DFT-LDA predicts that C2 Zr3 (P-3m1) has a density of states within about 0.2 eV of the Fermi level of 0.471 states/eV per atom.
SevenNet-l3i5 (machine-learned potential) gives TaNbAsP (Pc) (+1.5% biaxial strain in the (010) plane, other dimensions held) an energy relative to the unstrained cell of 9.911 meV/atom and a mean in-plane stress, positive in tension of 6.002 GPa.
DFT (PBEsol) predicts that Bi1 In1 O2 Sc1 (I4mm) (biaxial ε∥ = -2.4%, (001) plane) (remark: without LO-TO splitting) has a highest zone-center phonon frequency of 587 cm-1.
r²SCAN+D3(BJ)-ATM gives Li3Zn (Fm-3m) a density of states within about 0.2 eV of the Fermi level of 0.421 states/eV per atom, a mean Fermi velocity of 8.033 10⁵ m/s, a Drude plasma energy (mean over directions) of 7.072 eV and a resistivity times mean free path, ρλ (mean over directions) of 8.772 10⁻¹⁶ Ω m².
HSE06 hybrid DFT gives Cd1 Pb2 Sn1 Te4 (R3m) a volume of 32.3 Å³/atom.
PET-OMAD-S (machine-learned potential) gives Heusler YCu2In (Fm-3m) a volume of 17.5 Å³/atom. In the lab, it shows a volume of 17.98 Å³/atom (diffraction).
GAM gives As1 Ba2 F2 Sb1 Zn2 (P4mm) (under uniaxial strain of -0.5% in the [100] direction) an energy relative to the unstrained cell of 0.175 meV/atom and a uniaxial stress, positive in tension of -0.367 GPa.
DFT (PBEsol) gives SiC (carborundum) (Imm2) a computed smallest direct gap of 1.535 eV. As measured, SiC (cubic, F-43m) has a smallest direct gap of 6.0 eV (300 K).
r2SCAN meta-GGA predicts that Ti2CuAg3 (P-6m2) (-1.5% biaxial strain in the (11-20) plane) has a density of states within about 0.2 eV of the Fermi level of 0.685 states/eV per atom, an energy relative to the unstrained cell of 5.497 meV/atom and a mean in-plane stress, positive in tension of -3.769 GPa.
DFT (PBEsol) predicts that CdIn2SnO6 (R-3) has an elastic constant C33 of 187.0 GPa, an elastic constant C44 of 45.67 GPa, a Poisson's ratio (Hill average) of 0.316, a longitudinal speed of sound in a polycrystal of 5.482 km/s, a transverse speed of sound in a polycrystal of 2.842 km/s and an elastic Debye temperature of 398.8 K.
PET-MAD-S 1.6 (machine-learned potential) predicts that BaCuSbSe3 (P21/m) has a formation energy of -0.95 eV/atom.
MACE-MPA-0 (machine-learned potential) predicts that Ag1 Al1 Au2 (R-3m) has a volume of 17.7 Å³/atom.